{"formula": "YMn6Ga2Al4", "sg": "Amm2, #38", "xc": "r²SCAN", "largest atomic moment [μB]": 3.28, "magnetisation [T]": 0.00, "size of the spin polarisation at Fermi level [%]": 0.0, "lead of parallel spins over the best other order [meV per magnetic atom]": -135}
{"formula": "Ba4Fe4O9", "sg": "Fmmm, #69", "xc": "r2SCAN+U", "largest atomic moment [μB]": 3.91, "magnetisation [T]": 0.00, "lead of parallel spins over the best other order [meV per magnetic atom]": -174}
{"formula": "Mn3B", "sg": "P6_322, #182", "xc": "r²SCAN", "largest atomic moment [μB]": 3.08, "magnetisation [T]": 0.00, "size of the spin polarisation at Fermi level [%]": 0.0, "lead of parallel spins over the best other order [meV per magnetic atom]": -79}
{"formula": "BaFe2Se4", "sg": "I4/m, #87", "xc": "r2SCAN+rVV10", "largest atomic moment [μB]": 3.23, "magnetisation [T]": 0.00, "lead of parallel spins over the best other order [meV per magnetic atom]": -485, "experiment": "ordered moment 2.09 μB (for Fe, at 2 K, by neutron diffraction, on a powder)"}
{"formula": "C15 PuMn2", "sg": "Fd-3m", "xc": "GGA-PBE", "largest atomic moment [μB]": 4.65, "magnetisation [T]": 0.21, "size of the spin polarisation at Fermi level [%]": 75}
{"formula": "LiMnO2", "sg": "I4_1/amd, #141", "xc": "r²SCAN", "largest atomic moment [μB]": 3.33, "magnetisation [T]": 0.00, "size of the spin polarisation at Fermi level [%]": 0.0, "lead of parallel spins over the best other order [meV per magnetic atom]": -39, "experiment": "LiMnO2 (Pmmn): ordered moment 3.69 μB (for Mn, at 11 K, by neutron diffraction, on a powder)"}
{"formula": "KVNiAs2", "sg": "P4/nmm", "xc": "r²SCAN", "largest atomic moment [μB]": 1.30, "magnetisation [T]": 0.00, "size of the spin polarisation at Fermi level [%]": 0.0, "lead of parallel spins over the best other order [meV per magnetic atom]": -69}
{"formula": "CrPt2AuZn2", "sg": "P4mm, #99", "xc": "GGA-PBE", "largest atomic moment [μB]": 3.05, "magnetisation [T]": 0.00, "size of the spin polarisation at Fermi level [%]": 0.0, "lead of parallel spins over the best other order [meV per magnetic atom]": -430.7}
{"formula": "TiNiIn2", "sg": "Cmcm", "xc": "r²SCAN", "largest atomic moment [μB]": 0.52, "magnetisation [T]": 0.00, "size of the spin polarisation at Fermi level [%]": 0.0, "lead of parallel spins over the best other order [meV per magnetic atom]": -7}
{"formula": "Hf2Fe2In", "sg": "P4/mbm, #127", "xc": "r²SCAN", "largest atomic moment [μB]": 2.20, "magnetisation [T]": 0.46, "size of the spin polarisation at Fermi level [%]": 10, "lead of parallel spins over the best other order [meV per magnetic atom]": 13}
{"formula": "CuFeSe2", "sg": "P-42m, #111", "xc": "r²SCAN", "largest atomic moment [μB]": 3.38, "magnetisation [T]": 0.00, "lead of parallel spins over the best other order [meV per magnetic atom]": -417.4}
{"formula": "Ba2FeF6", "sg": "I4/mmm, #139", "xc": "r²SCAN", "largest atomic moment [μB]": 3.32, "magnetisation [T]": 0.00, "lead of parallel spins over the best other order [meV per magnetic atom]": -51, "experiment": "ordered moment 3.46 μB (for Fe, 4.2 K)"}
{"formula": "NaFe2O3", "sg": "P-3m1", "xc": "r²SCAN", "largest atomic moment [μB]": 3.54, "magnetisation [T]": 0.00, "size of the spin polarisation at Fermi level [%]": 0.0}
{"formula": "CaFe4P4", "sg": "P4/mmm, #123", "xc": "r2SCAN+rVV10", "largest atomic moment [μB]": 1.69, "magnetisation [T]": 0.00, "size of the spin polarisation at Fermi level [%]": 0.0, "lead of parallel spins over the best other order [meV per magnetic atom]": -24}
{"formula": "HfVF8", "sg": "Cccm, #66", "xc": "r2SCAN+rVV10", "remark": "the magnetic order is undecided", "largest atomic moment [μB]": 0.75, "magnetisation [T]": 0.09, "lead of parallel spins over the best other order [meV per magnetic atom]": 0.0}
{"formula": "inverse spinel CuGa2O4", "sg": "Imma, #74", "xc": "r²SCAN", "largest atomic moment [μB]": 0.68, "magnetisation [T]": 0.00, "lead of parallel spins over the best other order [meV per magnetic atom]": -3}
{"formula": "Eu3Pt3SiP2", "sg": "P-6m2, #187", "xc": "r²SCAN", "remark": "the magnetic order is undecided", "largest atomic moment [μB]": 6.70, "magnetisation [T]": 0.00, "size of the spin polarisation at Fermi level [%]": 0.0, "lead of parallel spins over the best other order [meV per magnetic atom]": -2}
{"formula": "Rb2AgFeCl6", "sg": "C2/m, #12", "xc": "r2SCAN+U+rVV10", "largest atomic moment [μB]": 4.00, "magnetisation [T]": 0.00, "lead of parallel spins over the best other order [meV per magnetic atom]": -51}
{"formula": "Mn4Te3S", "sg": "R3m", "xc": "GGA-PBE", "largest atomic moment [μB]": 3.89, "magnetisation [T]": 0.52, "lead of parallel spins over the best other order [meV per magnetic atom]": -449}
{"formula": "NaCaVF5", "sg": "C2/m, #12", "xc": "r2SCAN+U", "largest atomic moment [μB]": 2.23, "magnetisation [T]": 0.00, "lead of parallel spins over the best other order [meV per magnetic atom]": -56.9}
{"formula": "NaFeF4", "sg": "P-3, #147", "xc": "r²SCAN", "largest atomic moment [μB]": 4.01, "magnetisation [T]": 0.00, "lead of parallel spins over the best other order [meV per magnetic atom]": -114.2}
{"formula": "GdAg4Ge2", "sg": "Cmmm", "xc": "r²SCAN", "largest atomic moment [μB]": 7.12, "magnetisation [T]": 0.00, "size of the spin polarisation at Fermi level [%]": 0.0, "lead of parallel spins over the best other order [meV per magnetic atom]": -6}
{"formula": "NaMnF5", "sg": "C2/m, #12", "xc": "r²SCAN", "largest atomic moment [μB]": 2.36, "magnetisation [T]": 0.00, "lead of parallel spins over the best other order [meV per magnetic atom]": -10}
{"formula": "Ni5Be3", "sg": "P4/mmm, #123", "xc": "r²SCAN", "remark": "the magnetic order is undecided", "largest atomic moment [μB]": 0.61, "magnetisation [T]": 0.17, "size of the spin polarisation at Fermi level [%]": 57, "lead of parallel spins over the best other order [meV per magnetic atom]": -1}
{"formula": "CoSnO3", "sg": "R-3, #148", "xc": "GGA-PBE", "largest atomic moment [μB]": 2.47, "magnetisation [T]": 0.00, "size of the spin polarisation at Fermi level [%]": 0.0, "lead of parallel spins over the best other order [meV per magnetic atom]": -11}
{"formula": "EuNiP", "sg": "P6_3/mmc, #194", "xc": "r²SCAN", "largest atomic moment [μB]": 6.67, "magnetisation [T]": 1.39, "size of the spin polarisation at Fermi level [%]": 79, "lead of parallel spins over the best other order [meV per magnetic atom]": 12}
{"formula": "Sr2NiTeO6", "sg": "Fm-3m, #225", "xc": "r²SCAN", "largest atomic moment [μB]": 1.64, "magnetisation [T]": 0.00, "lead of parallel spins over the best other order [meV per magnetic atom]": -53}
{"formula": "LiYVO4", "sg": "P-421m", "xc": "r2SCAN+U", "largest atomic moment [μB]": 0.71, "magnetisation [T]": 0.00, "lead of parallel spins over the best other order [meV per magnetic atom]": -54}
{"formula": "Li3Cu2O4", "sg": "C2/m", "xc": "r²SCAN", "remark": "the magnetic order is undecided", "largest atomic moment [μB]": 0.36, "size of the spin polarisation at Fermi level [%]": 100}
{"formula": "NiVO(PO4)", "sg": "C2/c, #15", "xc": "r2SCAN+U", "largest atomic moment [μB]": 1.72, "magnetisation [T]": 0.53}
{"formula": "TlFe3Te3", "sg": "P21/m", "xc": "r²SCAN", "largest atomic moment [μB]": 3.03, "size of the spin polarisation at Fermi level [%]": 21}
{"formula": "RbMnClF3", "sg": "P-62m, #189", "xc": "r2SCAN+U", "largest atomic moment [μB]": 3.16, "magnetisation [T]": 0.00, "lead of parallel spins over the best other order [meV per magnetic atom]": -58}